compound & space group & system & method & result & experiment \\
\hline
TaRuIrCo & No. 47 & +0.8% uniaxial deformation along [100] & r2SCAN & cell volume per atom 14 A^3/atom & - \\
KRbSn2O3 & R-3m & +1.6% biaxial strain in the (0001) plane & PBE+D3(BJ) & cell volume per atom 24 A^3/atom & - \\
Mg2TlAlCl8 & Cmmm & at 0.5 GPa & HSE06@PBE & calculated band gap 2.8 eV & - \\
Ta3W3C5 & No. 8 & - & PBEsol & cell volume per atom 11 A^3/atom & - \\
ordered Mg0.5Zn0.5O & No. 8 & - & rigid-ion Morse (force field) & cell volume per atom 12 A^3/atom & - \\
W3GeSi5 & No. 8 & - & PBE & cell volume per atom 14 A^3/atom & - \\
MnFeCo2Ni4 & No. 25 & -0.5% uniaxial deformation along [001] & PET-OMat-S (machine-learned potential) & cell volume per atom 11 A^3/atom & - \\
AuI & No. 138 & (001) biaxial strain, ε = +4.5% & PBE+D3(BJ) & calculated min. direct gap 1.938 eV & - \\
Fe2PtNi & No. 47 & - & PET-OMat-S (machine-learned potential) & lowest Γ-point phonon frequency excluding acoustic modes (imaginary reported as negative) 135.2 1/cm & - \\
ordered LiGaS0.25Se1.75 & No. 156 & - & r2SCAN+D3(BJ) & density 4.073 g cm⁻³; average nearest-neighbor distance ⟨d_NN⟩ 2.418 Å; a-axis lattice constant 3.999 Å; c 26.24 Å; average distance from the Li site to its 4 nearest neighbors 2.445 Å & - \\
W2MoO9 & No. 65 & -0.75% uniaxial deformation along [010] & PET-OMAD-S (machine-learned potential) & cell volume per atom 15 A^3/atom & - \\
h-BN & P63/mmc & +1.5% biaxial strain in the (0001) plane & GLLB-SC & calculated min. direct gap 6.238 eV & BN (hexagonal layered, P63/mmc): smallest direct gap 6.36 eV (film, 300 K, photocurrent excitation spectroscopy) \\